Formula; Space group; Case; Method; Remark; Result; experimental value
indium monoantimonide; -; -; GGA-PBE; doubtful; "polycrystalline shear modulus in the Voigt-Reuss-Hill approximation 13.77 GPa; E_VRH 36.76 GPa; C11 50.73 GPa; C12 30.31 GPa; C44 16.82 GPa; Poisson's ratio (Hill) 0.335"; shear modulus 24.2 GPa (zincblende, isotropic polycrystal average), Young's modulus 61.9 GPa (zincblende, isotropic polycrystal average), C11 64.72 GPa (single crystal, 300 K), C12 36.5 GPa (cubic), C44 30.2 GPa (cubic ZnS structure), Poisson's ratio 0.298 (isotropic average of measured elastic constants)
SnTiS4; C2/m, no. 12; freestanding sheet, 2 layers thick; PBE+D3(BJ); -; cleavage energy E_cl 0.41 J m⁻²; -
SrZrTe6; Amm2; sheet, 2 layers; PBE+D3(BJ); -; "mean nearest-neighbor separation 3.065 Å; geometric thickness (center to center of the outermost atoms) 21.84 Å; average interlayer spacing 12.65 Å"; -
rhodium ditelluride; Pnnm, no. 58; (100) face, 10.8 Å thin film; GGA-PBEsol; -; E_vac − E_F 4.65 eV; -
ordered In0.8Ga0.2As; Imm2, no. 44; -; GGA-PBE; -; V/N 28.4 Å³/atom; -
RuGe2; Fm-3m, no. 225; (111) face, 13.5 Å thin film; GGA-PBEsol; -; E_vac − E_F 4.68 eV; -
LaOH; P4/nmm, no. 129; N_O center, 12.5% N-doped; PBE0; -; "calculated E_LUMO − E_HOMO 2.022 eV; M_tot per cell 1 μ_B; largest atomic spin magnetic moment 0.532 μ_B"; -
WCoP; Pnma, no. 62; (010) face, 7.5 Å thin film; GGA-PBE; -; E_surf 2.49 J m⁻²; -
MoSeTe; P-6m2, no. 187; Sb_Mo center (next to 6 Se), sublattice concentration 1/8; rev-vdW-DF2; doubtful; "M_tot per cell 0.143 μ_B; largest atomic spin magnetic moment 0.036 μ_B"; -
CuRh; P-6m2, no. 187; (11-20) face, 8.0 Å thin film; GGA-PBEsol; doubtful: it includes the strain energy of another functional's geometry; E_surf 2.16 J m⁻²; -
VTiLa6O12; P-62m, no. 189; -; r²SCAN; doubtful: two programs disagree under PBEsol; largest atomic spin magnetic moment 1.762 μ_B; -
SiGe; C2/c; neutral Si vacancy, 32-atom cell; GGA-PBEsol; -; "average outward relaxation of the first-neighbor shell around the defect -0.314 Å; maximum displacement of a host atom from its unrelaxed position 0.407 Å"; -
SnPb3SeTe3; P4/mmm, no. 123; -; SevenNet-0 (machine-learned potential); -; formation energy from the elements -0.43 eV atom⁻¹; -
In2Ga2Se3Te; P3m1; neutral Te interstitial, 32-atom cell; PBE+D3(BJ); -; maximum displacement of a host atom from its unrelaxed position 2.608 Å; -
ordered Cd0.5Zn0.5O; P3m1, no. 156; neutral Li_i center, 36-atom host supercell; r²SCAN; -; "calculated largest E_g near the Fermi energy 0.404 eV; calculated E_LUMO − E_HOMO 0.000 eV"; -
ordered In0.5Ga0.5S; R3m, no. 160; freestanding sheet, 2 layers thick; PBE+D3(BJ); doubtful; conduction band minimum below the vacuum level 4.85 eV; -
Al2CuNi; P4/mmm, no. 123; neutral V_Cu center, 32-atom host supercell; PW91; -; mean density of states in a window of roughly ±0.4 eV centred on E_F 0.268 states/eV per atom; -
Al2Ga3As2Sb3; R3m, no. 160; (11-20) face, 8.5 Å thin film; LDA; -; calculated bandgap energy 0.83 eV; -
ordered Ta0.25Nb0.75Ru; Cmmm, no. 65; (010) face, 5.9 Å thin film; GGA-PBEsol; -; calculated bandgap energy 0.00 eV; -
InGa2AlO6; Cm; -; GGA-PBE; -; calculated bandgap energy 2.26 eV; -
Ga3AsSb2; P3m1, no. 156; Sn_Sb center (site 1 of 2), +3% (0001) biaxial strain ({111} of the parent cubic lattice), 1 out of 8 replaced; PBE+D3(BJ); doubtful: it includes the strain energy of another functional's geometry; ΔE_sub 0.64 eV; -
ZrHf2S6; P-3m1, no. 164; neutral S_Zr center, 36-atom host supercell; PBE+D3(BJ); -; "average outward relaxation of the first-neighbor shell around the defect -0.063 Å; maximum displacement of a host atom from its unrelaxed position 0.223 Å"; -
CoAuAs2; P-3m1, no. 164; -; SevenNet-l3i5 (machine-learned potential); without LO-TO splitting; top zone-centre optical mode 239 1/cm; -
NiCo3Si8; Pmmm, no. 47; neutral V_Co center (site 1 of 2), 24-atom supercell, referenced to the pure elements; PET-OMat-S (machine-learned potential); -; defect formation energy 2.43 eV; -
wurtzite germanium carbide; -; (10-10) face, hydrogen-terminated film, 5.6 Å thick; HSE06@PBE; -; calculated bandgap energy 3.95 eV; -
HfWO4; Pc; -; GGA-PBE; doubtful: the cell and its end members may not have kept one structure; HfO2–WO2 mixing energy (P21/c endmembers as reference) 61.36 meV atom⁻¹; -
TaNbCS; Imm2; (010) surface, 9.5 Å film; GGA-PBE; doubtful: it includes the strain energy of another functional's geometry; E_surf 2.29 J m⁻²; -
lautite (CuAsS); -; (100) face, 22.9 Å thin film; GGA-PBE; -; conduction band minimum below the vacuum level 4.31 eV; -
W3Mo2Si10; Fmmm; (010) surface, 7.9 Å film; AM05; -; mean density of states in a window of roughly ±0.2 eV centred on E_F 0.574 states/eV per atom; -
ordered Ga0.5Al0.5N; R3m, no. 160; Sn_Ga center (site 2 of 4), 25% Sn-doped; GGA-PBEsol; doubtful: the moment doesn't fit the electron count, so bands are partly filled on this k-mesh; "M_tot per cell 0.506 μ_B; largest atomic spin magnetic moment 0.102 μ_B"; -
ZrWC2; P-6m2; (11-20) surface, 7.7 Å film; r²SCAN; -; E_surf 3.41 J m⁻²; -
alpha-hafnium metal; -; (10-10) face, 16.4 Å thin film; PET-OMAD-S (machine-learned potential); -; E_surf 1.78 J m⁻²; -